First-principles data

At the r2SCAN+rVV10, with faces that a learned potential relaxed and DFT didn't level, CsIr2Si2 (I4/mmm, No. 139) shows an E_form of a 5 nm particle from MLFF-relaxed slabs not re-relaxed in DFT of -0.271 eV atom⁻¹.
According to HSE06, Li4AgAlAs2Se (Cccm, No. 66) has a calculated direct gap Eg^dir of 2.18 eV, a calculated band gap with SOC of 2.04 eV, a crystallographic density Dx of 3.92 g/cm3 and an energy above the lowest-energy combination of other phases of 10 meV per atom.
According to a learned potential, on a structure that the potential relaxed and DFT didn't, GeB2O4 (Pna21, No. 33) has a volume after relaxation with a machine-learning interatomic potential instead of DFT of 9.37 A^3/atom, an energy of formation ΔEf from a machine-learned interatomic potential at the geometry optimized with that potential rather than DFT of -2.302 eV atom⁻¹ and a ΔE_MLIP vs. competing phases (MLIP-relaxed, not DFT-relaxed) of 47 meV per atom.
According to r²SCAN, Zr36Cd15In3N19 (P3m1, No. 156) has a crystallographic density Dx of 7.31 g/cm3, an energy above the lowest-energy combination of other phases of 41 meV per atom, a cohesive energy per atom of 5.47 eV atom⁻¹ and an electronic DOS g(EF) of 0.35 per eV per atom.
According to r²SCAN, Sn5Ge (P42/n, No. 86) has an E_form of 0.1 eV atom⁻¹.
According to r²SCAN, CsMg(BF4)3 (R-3) has an E_form of -3.3 eV atom⁻¹.
According to r²SCAN, Al4Si3P8 (P3m1, No. 156) has an E_form of -0.4 eV atom⁻¹.
At the r²SCAN level, Vac_Zn⁰ in Hg2CdZnS4 (P2, No. 3) (Zn-rich) shows a formation energy of 4.0 eV.
According to r²SCAN, TaMo3Au2 (P21/m) has a magnetic moment per atom of 0.0 Bohr magnetons per atom.
At the HSE06 level, Tl3InO6 (R-3) shows an E_form of -0.8 eV atom⁻¹.
As measured, Ti2O3 (R-3c) has a volume of 10.53 Å³/atom (diffraction). According to r2SCAN+U, Ti2O3 (Fddd, No. 70) has an atomic volume of 11 A^3/atom.
At the r²SCAN level, the CoGa5(BO3)6(11-1) surface (P-1, No. 2) (on: cation) shows an E_ads(H2O) on a metal or metalloid ion of -1.68 eV, an E_ads(NH3) on a metal or metalloid ion of -2.24 eV and a relative energy of adsorption ΔEad(H2O) − ΔEad(NH3) at a surface metal or metalloid ion of 0.56 eV.
At the r²SCAN level, MnCoPdSn (F-43m, No. 216) shows an E_form of -0.3 eV atom⁻¹.
At the r²SCAN level, the Ti3Au2C2(0001) surface (P63mc, No. 186) shows a surface energy per unit area of 0.8 J m-2.
At the the study of a defect (r2SCAN+rVV10, against HSE06's band edges) level, H_i in ordered InI0.5Br0.5 (Amm2, No. 38) shows a ΔEf of the defect at midgap under optimal growth conditions for its formation of 1.58 eV.
According to r²SCAN, Gd8RhTa7O32 (C2, No. 5) has an atomic volume of 13 A^3/atom.
At the r2SCANh level, Cu3Ge2Nb2O12 (Pn-3, No. 201) (remark: the magnetic order is undecided) shows a largest atomic magnetic moment of 0.72 μB, a magnetisation μ0M of 0.00 T and an energy of the lowest non-ferromagnetic order relative to the ferromagnetic state of 0.0 meV per magnetic atom.
According to G0W0@r2SCAN, before the exciton, Pb2HfO6 (Pbcn, No. 60) has a calculated fundamental gap from G0W0 without electron–hole interaction of 2.08 eV.
According to r²SCAN, CsAgPaSbSe2 (Cmcm, No. 63) (elements: metals) (remark: another defect is cheaper) has a lowest E_f (antisite pair) of 2.98 eV.
According to r²SCAN, Sc3HfN4 (Pm-3m, No. 221) has a magnetic moment per atom of 0.0 Bohr magnetons per atom.
At the r²SCAN level, NiCu6Zn8 (P-3m1, No. 164) shows a bulk modulus B of 136 GPa.
At the r²SCAN level, Cs5H4 (P-3m1, No. 164) shows an atomic volume of 39 A^3/atom.
In experiments on MgMoO4 (C2/m), the volume is 13.23 Å³/atom (293 K, diffraction). At the r²SCAN level, MgMoO4 (P-1) shows an atomic volume of 11 A^3/atom.
At the r²SCAN level, the ZrIr2Zn(101) surface (P4/mmm, No. 123) shows a surface energy per unit area of 2.3 J m-2.